Computed values

crystal; symmetry; system; method; theoretical Eg [eV]; lab value
Mg2SSe; P-4m2, tetragonal; +2% (001) biaxial strain; HSE06; 3.82; -
Nb2Ti3C2N3; R3m, rhombohedral; under biaxial strain of +2.25% in the (0001) plane, other dimensions fixed; PBE; 0.00; -
Ru2RhPt; P3m1; -1.2% uniaxial strain along [1-100]; PBEsol; 0.00; -
Ge5SnN8; I-4, tetragonal; -; revTPSS; 1.05; -
Nb3RuO8; Immm, orthorhombic; -; PBEsol; 0.00; -
TiPbSr2O6; P4/mmm, tetragonal; -; HSE06; 1.40; -
Ga2SeS; P-6m2, hexagonal; ordering with P-6m2 symmetry, 0% of pairs unlike; HSE06@PBE; 1.86; -
W3MoS8; P-6m2; -2.25% biaxial strain in the (0001) plane; LDA; 0.81; Mo0.25W0.75S2 (alloy, P63/mmc): optical gap = 1.9 eV (1 layer, reflectance contrast at room temperature)
CuGaRbN2; P-4m2, tetragonal; -; PBE; 0.00; -
TaLa3O7; Cmmm, orthorhombic; under biaxial strain of +1% in the (001) plane, other dimensions fixed; HSE06@PBE; 5.28; unstrained TaLa3O7 (orthorhombic weberite, Cmcm): band gap = 4.6 eV
AgZnNiPd; Cm, monoclinic; same cell size and shape as PdNiAuAg; PBE; 0.00; -
Cd6Sb3As; R-3m, rhombohedral; -; HSE03; 0.00; -
CuCsI3; P63/mmc, hexagonal; -; HSE06; 0.00; -
MgNaKF4; I4mm, tetragonal; -3.6% (001) biaxial strain; PBEsol; 6.36; -
PtSnS4; -; sheet, isotropic in-plane strain of +2%; TPSS; 1.46; -
HfZr2GeO8; Amm2; at 1.5 GPa; PBE0@PBE; 5.00; -